orthorhombic I in Cmce by GW (G₀W₀@r²SCAN) -> theoretical lowest direct bandgap 2.169 eV; vs measured: band gap = 1.3 eV
AlBrI2 in P-1, pressure: 2 GPa by vdW-DF-cx -> theoretical lowest direct bandgap 2.877 eV
C7H8N4Se in P21 by rVV10 -> theoretical lowest direct bandgap 2.092 eV
CaIn2CdCl6 in R3 by HSE06 -> theoretical lowest direct bandgap 4.497 eV
monochlorogermane (GeH3Cl) in Cmc21, +2% biaxial strain in (001), no Poisson relaxation by rVV10 -> theoretical lowest direct bandgap 4.372 eV
HP-clinoenstatite magnesium metasilicate, (100)-plane biaxial strain: +1% by DD-RSH-CAM -> theoretical lowest direct bandgap 8.985 eV, median optical transition energy E_med 17.26 eV; vs measured: unstrained MgSiO3 (enstatite, Pbca): band gap = 8.8 eV (300 K, normal-incidence specular reflectance)
RbLiHfF6 in P312 by HSE06 -> theoretical lowest direct bandgap 9.482 eV
Ga3AlN3P in R3m, (0001)-plane biaxial strain: -0.5% by evGW@r²SCAN -> theoretical lowest direct bandgap 1.128 eV
La6MoO12 in R-3 by r²SCAN+D3(BJ) -> theoretical lowest direct bandgap 2.783 eV
C8H10 in P21/c, pressure: 4 GPa by revTPSS -> theoretical lowest direct bandgap 4.143 eV
NaCdF3 in R3c, +2% uniaxial strain along [11-20], other dimensions held by HSE06 -> theoretical lowest direct bandgap 5.472 eV, median optical transition energy E_med 14.86 eV, strain energy per atom 1.145 meV per atom, applied uniaxial stress (σ > 0 for tension) 1.692 GPa
Na2CdSiSe4 in I-42m by r2SCAN -> theoretical lowest direct bandgap 2.102 eV
Hg3SeTe2 in I-4m2, at 2 GPa by B3LYP -> theoretical lowest direct bandgap 0.264 eV
BiAsS3 in R3m, constrained to the BiAsSe3 lattice by HSE06+D3 -> theoretical lowest direct bandgap 1.331 eV
Mg3Hg2Se5 in I-4m2 by PBEsol -> theoretical lowest direct bandgap 0.563 eV
ordered GaSc0.5Al1.5N2P in Cm by r²SCAN+rVV10 -> theoretical lowest direct bandgap 0.282 eV
Sr3PbHf2O9 in P-3m1 by HSEsol -> theoretical lowest direct bandgap 4.897 eV, median optical transition energy E_med 9.568 eV
Ca3STe2 in P-3m1 by AM05 -> theoretical lowest direct bandgap 2.271 eV
HfSn4S8Se2 in P3m1 by mBEEF -> theoretical lowest direct bandgap 1.648 eV
Sr2TaNO3 in Immm, (001)-plane biaxial strain: -1.5% by HSE06 -> theoretical lowest direct bandgap 1.768 eV, strain energy per atom 7.301 meV per atom, mean in-plane normal stress in the tension-positive convention -5.441 GPa
ordered SrIn1.5Ga0.5O4 in R-3m by GW (G₀W₀@PBEsol) -> theoretical lowest direct bandgap 3.185 eV
CsHgN3O6 in R3, (0001)-plane biaxial strain: -3% by r2SCAN -> theoretical lowest direct bandgap 2.483 eV
C20H8S2 in P21/c by HSE06+D3 -> theoretical lowest direct bandgap 2.678 eV
stannite Ag2ZnSiSe4, (001)-plane biaxial strain: -0.5% by PBEsol -> theoretical lowest direct bandgap 0.363 eV
BaZrN2 in P4/nmm, uniaxial ε_[001] = +3%, ε_⊥ = 0 by r²SCAN+rVV10 -> theoretical lowest direct bandgap 1.495 eV; vs measured: unstrained BaZrN2 (P4/nmm): smallest direct gap = 1.99 eV (298 K, diffuse reflectance)
ordered Cd0.5Hg0.25Zn0.25S in Pm, (001)-plane biaxial strain: +1.5% by r2SCAN -> theoretical lowest direct bandgap 1.130 eV
CuInSi2O6 in R3, -0.5% biaxial strain in the (0001) plane by M06-SX -> theoretical lowest direct bandgap 3.209 eV
Os2Sb2TeS in P-1, -3.6% uniaxial strain along [010], other dimensions held by PBEsol -> theoretical lowest direct bandgap 0.818 eV
β-sodium azide by rMS-RPBEl -> theoretical lowest direct bandgap 4.847 eV
Rb2HgSe2 in C2/m, on the lattice of Cs2HgSe2 by HSE06 -> theoretical lowest direct bandgap 2.333 eV, hole effective mass (harmonic mean over directions) 1.229 m_e
La2GeI2 in R-3m, pressure: 2 GPa by LDA -> theoretical lowest direct bandgap 0.195 eV
C3H7PO2 in P-1, pressure: 2 GPa by HSE06+D3 -> theoretical lowest direct bandgap 5.439 eV, hole effective mass (harmonic mean over directions) 1.887 m_e